{"compound": "NiAs-type magnesium selenide", "method": "DFT-PBE", "energy relative to the rocksalt structure [meV/atom]": 6.69}
{"compound": "ZrCd2Al", "space_group": "#225", "method": "DFT-PBEsol", "density [g/cm³]": 7.268, "mean distance to the nearest neighbour [Å]": 2.942, "lattice constant a [Å]": 6.793, "mean distance from the Cd site to its 8 nearest neighbours [Å]": 2.942}
{"compound": "fcc elemental silver", "experiment": "volume 17.06 Å³/atom (diffraction)", "method": "MEAM (force field)", "volume [Å³/atom]": 17}
{"compound": "AgCuIn2", "space_group": "#164", "method": "PET-OMat-S (machine-learned potential)", "formation energy [eV/atom]": 0.0}
{"compound": "α-NiS", "space_group": "P63/mmc", "experiment": "bulk modulus 156 GPa (NiAs type, isothermal, powder XRD)", "method": "PET-OMAD-S (machine-learned potential)", "bulk modulus [GPa]": 145}
{"compound": "gahnite (zinc aluminate)", "experiment": "bulk modulus 208.5 GPa (gahnite, adiabatic, Brillouin scattering)", "method": "DFT-PBEsol", "bulk modulus [GPa]": 203}
{"compound": "maldonite (Au2Bi)", "method": "rSCAN", "density of states within about 0.4 eV of the Fermi level [states/eV per atom]": 0.250}
{"compound": "Y2B", "space_group": "#166", "method": "DFT-r2SCAN", "density [g/cm³]": 3.919, "mean distance to the nearest neighbour [Å]": 2.594, "lattice constant a [Å]": 3.821, "lattice constant c [Å]": 18.97, "mean distance from the B site to its 6 nearest neighbours [Å]": 2.594}
{"compound": "Pb2NH", "space_group": "R-3m", "method": "vdW-DF2", "density of states within about 0.2 eV of the Fermi level [states/eV per atom]": 0.167, "mean Fermi velocity [10⁵ m/s]": 5.148, "shear modulus (Hill average) [GPa]": 19.82, "Young's modulus (Hill average) [GPa]": 51.15, "elastic constant C11 [GPa]": 80.72, "elastic constant C12 [GPa]": 28.99}
{"compound": "InB2N2P", "space_group": "#156", "method": "DFT-PBEsol", "remark": "without LO-TO splitting", "highest zone-center phonon frequency [cm-1]": 1175}
{"compound": "LaAuGe", "space_group": "P63mc", "method": "LDA (VWN)", "remark": "doubtful", "density of states within about 0.2 eV of the Fermi level [states/eV per atom]": 0.174}
{"compound": "ScInN2", "space_group": "#160", "method": "DFT-PBE", "bulk modulus [GPa]": 133}